Q: What does LAK give for orthorhombic intermetallic TaTi₂Al₆ in C222?
A: The density of states within about 0.2 eV of the Fermi energy is 0.956 states/eV per atom.

Q: What does PBEsol give for LaLuN2 in P4/mmm?
A: The density is 9.005 g cm⁻³, the mean nearest-neighbor separation is 2.507 Å, the length of lattice vector a is 3.545 Å, the cell length c is 5.016 Å and the mean bond length between the Lu site and its 6 nearest neighbours is 2.507 Å.

Q: What does MS2 give for c-boron nitride (remark: doubtful: it includes the strain energy of another functional's geometry)?
A: The formation energy is -1.30 eV atom⁻¹.
In the lab, BN (F-43m) shows a formation enthalpy of -266.1 kJ/mol, or -1.379 eV/atom (cubic (c-BN), 298 K).

Task: estimate the MACE-MPA-0 (machine-learned potential) result for MnFe2 in C2/m (-1.5% uniaxial strain along [100]).
Answer: cell volume per atom 10.7 Å^3/atom

Q: What does PBEsol+U give for orthorhombic rubidium gold copper oxide (Rb₂AuCuO₄) in Amm2 (remark: doubtful)?
A: The directional harmonic mean hole mass ⟨1/mh*⟩⁻¹ is 2.076 m_e.

Q: What does PET-OMat-S (machine-learned potential) give for trigonal tantalum vanadium carbide (Ta₅VC₆) in P3̄m1 (ε_[112̄0] = +3%, uniaxial)?
A: The E(ε) − E(0) is 12.15 meV/atom and the σ_uniaxial (tensile > 0) is 11.79 GPa.

Task: estimate the GFN1-xTB (tight binding) result for monoclinic ordered Ge₀.₁₂₅Si₀.₈₇₅ in Pm.
Answer: bulk modulus B 82 GPa

Q: What does rev-vdW-DF2 give for monoclinic Bi₂STe₂ in Cm?
A: The formation energy is -0.22 eV atom⁻¹.

Task: estimate the vdW-DF result for orthorhombic intermetallic NiCu₃ in Pmm2.
Answer: density of states within about 0.2 eV of the Fermi energy 0.514 states/eV per atom

Q: What does r²SCAN give for zinc-blende SiGe in F-43m?
A: The calculated smallest direct gap is 2.131 eV.

Q: What does PBE give for trigonal NbSi₅C₆ in P3m1?
A: The length of lattice vector a is 3.130 Å, the cell length c is 15.73 Å, the density is 3.800 g cm⁻³ and the mean nearest-neighbor separation is 1.916 Å.

Task: estimate the PBE result for hexagonal HfSiC₂ in P6₃mc (remark: doubtful: it includes the strain energy of another functional's geometry).
Answer: formation energy -0.05 eV atom⁻¹

Task: estimate the PBE result for tetragonal intermetallic Pd₁₂ZnAl₃ in P4/mmm.
Answer: density 9.914 g cm⁻³, mean nearest-neighbor separation 2.745 Å, length of lattice vector a 3.908 Å, cell length c 15.61 Å and mean bond length between the Pd site and its 12 nearest neighbours 2.762 Å

Task: estimate the PBE result for tetragonal intermetallic RuCuAl₂ in P4/mmm.
Answer: elastic stiffness coefficient c13 115.8 GPa, elastic stiffness coefficient c33 227.2 GPa, elastic stiffness coefficient c44 99.93 GPa, Voigt-Reuss-Hill Poisson ratio ν_VRH 0.275, polycrystalline longitudinal sound velocity 6.304 km/s and transverse wave speed cT in a polycrystalline solid 3.511 km/s

Task: estimate the PW91 result for rhombohedral silver bifluoride in R3̄m (remark: doubtful).
Answer: directional harmonic mean hole mass ⟨1/mh*⟩⁻¹ 5.128 m_e

Q: What does LDA give for Ge7Sn in P3m1 (+1% biaxial strain in the (0001) plane)?
A: The cell volume per atom is 23.9 Å^3/atom.

Q: What does PBE give for monoclinic PdNi₃Ge₂Si₂ in Pm?
A: The length of lattice vector a is 5.396 Å, the lattice parameter b is 3.444 Å, the cell length c is 5.914 Å, the density is 7.312 g cm⁻³, the mean nearest-neighbor separation is 2.350 Å and the ∠(a, c) of the conventional cell is 90.54 degrees.

Task: estimate the LDA result for orthorhombic ordered Si₀.₅Ge₀.₂₅Sn₀.₂₅ in Pmm2 (under biaxial strain of +3% in the (001) plane).
Answer: cell volume per atom 24.1 Å^3/atom

Q: What does PBEsol give for rhombohedral ordered Zn₀.₅Cd₀.₅Ga₀.₅Al₁.₅O₄ in R3m (under biaxial strain of -0.75% in the (0001) plane)?
A: The cell volume per atom is 10.1 Å^3/atom.

Task: estimate the PBEsol result for trigonal intermetallic InAgCu₂ in P3̄m1.
Answer: bulk modulus B 106 GPa

Task: estimate the RPBE result for rhombohedral ordered Mg₀.₂Cd₀.₂Zn₀.₆Te in R3m.
Answer: directional harmonic mean hole mass ⟨1/mh*⟩⁻¹ 0.323 m_e

Task: estimate the GW (G₀W₀@PBE) result for MgZnO2 in P4/mmm (-4.5% uniaxial strain along [100], other dimensions held).
Answer: calculated electronic band gap 3.72 eV
As measured, MgZnO2 (alloy, P63mc) has a band gap of 4.5 eV (film).

Q: What does PBE give for B2 NiZn (-3.6% axial strain along [001] at fixed cross-section) (remark: doubtful)?
A: The E(ε) − E(0) is 9.955 meV/atom and the σ_uniaxial (tensile > 0) is -5.730 GPa.

Task: estimate the PBEsol result for orthorhombic copper aluminum oxide in Pna2₁ (under biaxial strain of +2% in the (010) plane).
Answer: E(ε) − E(0) 4.090 meV/atom and average in-plane normal stress (+ tensile, − compressive) 3.200 GPa